First-principles data

DFT (r2SCAN) gives Fr3CsBr4F4 (space group Amm2) a volume of 32.3 Å³/atom.
r2SCAN+rVV10 gives Fe3Ge (space group Fm-3m) (-2.4% uniaxial strain along [111]) a volume of 11.6 Å³/atom. Experiment gives unstrained Fe3Ge (P63/mmc) a volume of 12.21 Å³/atom (diffraction).
DFT (r2SCAN) gives ScIn3S6 (space group R3) a volume of 22.0 Å³/atom.
DFT (LDA) predicts that AuGaSe2O8 (space group C2/m) has a volume of 14.3 Å³/atom.
hybrid DFT (HSE06) predicts that MgHgZn2Te4 (space group Cm) has a volume of 31.7 Å³/atom.
DFT (PBEsol) predicts that CaNiF6 (space group R-3) has a volume of 13.0 Å³/atom.
rSCAN gives CuAu-I-type MnPd a volume of 14.8 Å³/atom. In experiments on it, the volume is 14.84 Å³/atom (diffraction).
PET-MAD-S 1.6 (machine-learned potential) gives double perovskite barium zinc tungstate a volume of 13.4 Å³/atom. Measurements on it find a volume of 13.37 Å³/atom (diffraction).
DFT (PBEsol) predicts that In2Ga2NAs3 (space group Cm) has a volume of 21.7 Å³/atom.
rVV10 predicts that NiPtAl2 (space group P4/mmm) (-1.6% [001] uniaxial strain) has a volume of 13.7 Å³/atom.
SevenNet-0 (machine-learned potential) predicts that Be4Te3O (space group P-43m) has a volume of 17.5 Å³/atom.
MACE-MPA-0 (machine-learned potential) gives Ge7C (space group Pm) a volume of 20.2 Å³/atom.
DFT (LDA) predicts that LuScAs2O8 (space group I-4m2) has a volume of 11.8 Å³/atom.
PET-OMat-S+D3(BJ) (machine-learned potential) predicts that BAlAs2 (space group Pmm2) ((001) biaxial strain, ε = -1.5%) has a volume of 17.5 Å³/atom.
PET-OMat-S (machine-learned potential) gives Ti3W2Al (space group P4/mmm) a volume of 16.2 Å³/atom.
PBEsol+D3(BJ) gives NaLiAgP (space group F-43m) a volume of 15.0 Å³/atom.
PET-OMat-S+D3(BJ) (machine-learned potential) predicts that InAl2GaTeSe3 (space group Cm) has a volume of 27.2 Å³/atom.
DFT (r2SCAN) gives Sc2CuAuC (space group P4/mmm) (under an applied pressure of 4 GPa) a volume of 15.2 Å³/atom.
PET-OMat-S (machine-learned potential) predicts that Sn2GeSi5 (space group P3m1) ((0001) biaxial strain, ε = +0.8%) has a volume of 24.7 Å³/atom.
DFT (r2SCAN) gives CsAcSeTe (space group R3m) (-2.4% [0001] uniaxial strain) a volume of 42.2 Å³/atom.
rev-vdW-DF2 predicts that Sr4PbTe5 (space group I4/m) has a volume of 36.9 Å³/atom.
SevenNet-l3i5 (machine-learned potential) predicts that LiAgZnBr4 (space group I-4) has a volume of 30.2 Å³/atom.
DFT (PBEsol) gives SbCrF6 (space group R-3) (remark: doubtful: two programs disagree under PBEsol) a volume of 15.1 Å³/atom.
hybrid DFT (HSE06) predicts that K2ZnSnSeTe3 (space group Cm) has a volume of 35.7 Å³/atom.
PET-MAD-S 1.6 (machine-learned potential) predicts that Al5P2As3 (space group R3m) has a volume of 21.9 Å³/atom.
r2SCAN+D3(BJ) gives HfPt3S8 (space group P-3m1) (+3% biaxial strain in the (0001) plane) a volume of 19.8 Å³/atom.
DFT (PBEsol) gives LiYPtSi (space group F-43m) a volume of 16.2 Å³/atom.
DFT (PBEsol) gives HfCu5Al (space group P4/mmm) a volume of 14.2 Å³/atom.
hybrid DFT (HSE06) predicts that Hf2AgCu (space group P4mm) has a volume of 18.4 Å³/atom.
hybrid DFT (HSE06) predicts that In2Al3P5 (space group I-4m2) (under an applied pressure of 3 GPa) has a volume of 21.7 Å³/atom.
r2SCAN+D3(BJ) gives W3MoS4O4 (space group Pm) a volume of 14.6 Å³/atom.
MS0 gives yttrium hypocarbide electride (space group R-3m) a volume of 23.2 Å³/atom. Experimentally, Y2C (R-3m) has a volume of 22.71 Å³/atom (diffraction).